First-principles data

orthorhombic ordered GaTe0.25Se0.25S0.5 [Fmm2, orthorhombic] / SevenNet-0 (machine-learned potential) (remark: without LO-TO splitting) / highest-frequency Γ mode without LO–TO splitting 334 cm^-1
trigonal ordered MgS0.5Se0.5 [P3m1, trigonal] / PET-OMAD-S (machine-learned potential) (remark: without LO-TO splitting) / highest-frequency Γ mode without LO–TO splitting 324 cm^-1
trigonal LiCuFBr [P3m1, trigonal] / GGA-PBEsol (remark: without LO-TO splitting) / highest-frequency Γ mode without LO–TO splitting 515 cm^-1
CsCl-type AlIr / r²SCAN (remark: without LO-TO splitting) / highest-frequency Γ mode without LO–TO splitting 296 cm^-1
GaP [R-3m], +3.6% biaxial strain in the (0001) plane / GGA-PBEsol (remark: without LO-TO splitting) / highest-frequency Γ mode without LO–TO splitting 446 cm^-1 [measured: unstrained GaP (zinc blende, F-43m): highest zone-centre phonon = 367 cm⁻¹ (Raman spectroscopy)]
hexagonal ZrSiC2 [P63mc, hexagonal] / MACE-MPA-0 (machine-learned potential) (remark: without LO-TO splitting) / highest-frequency Γ mode without LO–TO splitting 659 cm^-1
TiW4 [R-3m] / GGA-PBE (remark: without LO-TO splitting) / highest-frequency Γ mode without LO–TO splitting 286 cm^-1
rock-salt LaAs / PET-MAD-S 1.6 (machine-learned potential) (remark: without LO-TO splitting) / highest-frequency Γ mode without LO–TO splitting 135 cm^-1